Simulation summary

Sr3NbRu2O9 (Cmmm, #65), ε_biax = -1% in the (001) plane by DFT-PBE → net moment 0.20 μB/atom
CdGeN2 (P3m1, #156), ε_biax = +3% in the (0001) plane by PET-OMat-S (machine-learned potential) → energy relative to the unstrained cell 14.57 meV/atom, mean in-plane stress, positive in tension 5.385 GPa
TiRuIrAl (P4mm, #99), ε = +2% along [110], all other strain components zero by DFT-r2SCAN → lowest optical phonon at the zone centre (negative if imaginary) 134.2 cm⁻¹
InAlP2 (P-4m2), -3% uniaxial strain along [001] by DFT-PBEsol → lowest optical phonon at the zone centre (negative if imaginary) 95.02 cm⁻¹
InGa2P2As (Imm2, #44), +2.4% uniaxial strain parallel to [100] by DFT-PBEsol → energy relative to the unstrained cell 4.112 meV/atom, uniaxial stress, positive in tension 2.465 GPa
PbSi5C3Ge3 (P3m1) by DFT-PBEsol → volume 15.5 Å³/atom
HfO2 (Pbcn, #60) by DFT-r2SCAN → volume 12.1 Å³/atom; vs measured: HfO2 (P21/c): volume = 11.53 Å³/atom (diffraction)
Hf2GeNbO8 (Amm2, #38) by DFT-PBE (remark: doubtful: it includes the strain energy of another functional's geometry) → energy of formation -2.69 eV/atom
high-temperature hexagonal CsCuCl3 by DFT-PBEsol → density of states within about 0.2 eV of the Fermi level 0.836 states/eV per atom, spin polarisation near the Fermi level -95.64 %, largest spin moment on one atom 0.541 μB; vs measured: CsCuCl3 (hexagonal, P6122): ordered moment = 0.58 μB (for Cu, 4.2 K)
InBNP (P3m1, #156), under an applied pressure of 12 GPa by PBE+D3 → lowest optical phonon at the zone centre (negative if imaginary) 122.8 cm⁻¹
HfNbO4 (P-4m2, #115) by BLYP → volume 11.5 Å³/atom
WSe2, two-dimensional (2D) nanosheet by DFT-r2SCAN → lowest optical phonon at the zone centre (negative if imaginary) 172.9 cm⁻¹
MgAl2S4 (Fd-3m) by HSE06@PBE → calculated smallest direct gap 3.512 eV; vs measured: MgAl2S4 (Pnma): optical gap = 4.33 eV (at 13 K, by optical absorption, on a single crystal)
CuInSTe (I212121, #24) by rev-vdW-DF2 → volume 26.2 Å³/atom
Pb6SnSe7 (I4/mmm, #139), -1% uniaxial strain parallel to [001] by DFT-PBE → energy relative to the unstrained cell 1.116 meV/atom, uniaxial stress, positive in tension -1.222 GPa
ordered SnS0.5Te0.5 (Cm, #8), -3% uniaxial strain parallel to [100] by DFT-PBEsol → energy relative to the unstrained cell 4.285 meV/atom, uniaxial stress, positive in tension -1.661 GPa
ordered Hg0.25Zn0.75O (P3m1, #156) by MACE-MPA-0 (machine-learned potential) (remark: without LO-TO splitting) → top optical phonon 544 cm-1
ordered W0.75Mo0.25S0.75Se1.25 (Cm, #8), ε_biax = +1.6% in the (100) plane by PET-OMAD-S+D3(BJ) (machine-learned potential) → volume 18.4 Å³/atom
Hf2TiVO8 (Cm, #8), ε_biax = +2.4% in the (001) plane by DFT-PBEsol → largest spin moment on one atom 0.969 μB, mean in-plane stress, positive in tension 5.690 GPa
wurtz-stannite Li2CdSnS4, ε_biax = +2.4% in the (001) plane by DFT-r2SCAN → energy relative to the unstrained cell 6.123 meV/atom, mean in-plane stress, positive in tension 1.725 GPa
ordered SrHf0.5Ti0.5O3 (Pmm2, #25), ε_biax = -3% in the (001) plane by DFT-PBEsol → mean electron mass 0.79 m_e
MgCl2 (Pnnm, #58) by DFT-PBEsol → bulk modulus 37 GPa
TaMoC2 (P-6m2, #187) by PET-OMat-S (machine-learned potential) → energy of formation -0.21 eV/atom
ordered In0.75Ga0.25Se0.75S0.25, two-dimensional (2D) nanosheet, -1.2% in-plane biaxial strain by HSE06@PBE → calculated band gap 2.77 eV